DFT-LDA gives the W-Ru-Cu compound W2RuCu [P4/mmm] an atomic volume of 13.8 Å³/atom.

DFT (PBEsol) predicts that Y2ScInN4 [I-4m2] has an atomic volume of 13.2 Å³/atom.

In the lab, unstrained V3Au (Pm-3m) shows a volume of 15.57 Å³/atom (diffraction). r2SCAN meta-GGA predicts that A15 V3Au (+1% uniaxial strain along [110]) has an atomic volume of 14.3 Å³/atom.

Experimentally, unstrained O8 P2 Zn3 (C2/c) has a volume of 12.80 Å³/atom (diffraction). r²SCAN+D4 gives O8 P2 Zn3 [P-1] (-0.75% uniaxial strain along [010]) an atomic volume of 11.0 Å³/atom.

As measured, C19H14F6N2 (P-1) at ambient pressure has a volume of 10.38 Å³/atom (90 K, diffraction). PET-MAD-S 1.6+D3(BJ) (machine-learned potential) gives C19H14F6N2 [P-1] (at 1.5 GPa) an atomic volume of 9.1 Å³/atom.

r2SCAN meta-GGA predicts that calcium bismuth thallium sulfide (Ca2BiTlS5) [Cmc2_1] (at 6 GPa) has an atomic volume of 21.7 Å³/atom.

HSE06 hybrid DFT predicts that scandium vanadium antimonide (ScVSb) [I4/mmm] has an atomic volume of 19.2 Å³/atom.

In the lab, C2H12N12O4 (C2/c) at ambient pressure shows a volume of 9.21 Å³/atom (173 K, diffraction). rVV10 gives C2H12N12O4 [C2/c] (at 3 GPa) an atomic volume of 8.4 Å³/atom.

DFT (PBEsol) gives ordered Mg0.5Cd0.5Se [P-6m2] an atomic volume of 25.8 Å³/atom.

r²SCAN+D3(BJ)-ATM gives niobium molybdenum carbide (NbMoC2) [P-6] an atomic volume of 10.9 Å³/atom.

DFT (PBEsol) gives inverse perovskite Ti3InN (-1.2% biaxial strain in the (111) plane) an atomic volume of 14.2 Å³/atom.

In the lab, C2H6Br2SSe (P21/c) at ambient pressure shows a volume of 14.88 Å³/atom (100 K, diffraction). HSE06+D3(BJ) gives C2H6Br2SSe [P2_1/c] (at 0.5 GPa) an atomic volume of 14.1 Å³/atom.

HSE12s predicts that Y2PdMn3Ga4 [P-4m2] has an atomic volume of 19.7 Å³/atom.

optB88-vdW predicts that SbF5 [I4/m] has an atomic volume of 13.9 Å³/atom.

DFT (PBEsol) predicts that GeSe2 [Pbcn] has an atomic volume of 22.6 Å³/atom.

DFT-LDA gives tin ditelluride [P6_3mc] (-1% biaxial strain in the (0001) plane) (remark: doubtful: it relaxed to a cell whose proportions differ from the given one's by over 8%) an atomic volume of 29.1 Å³/atom.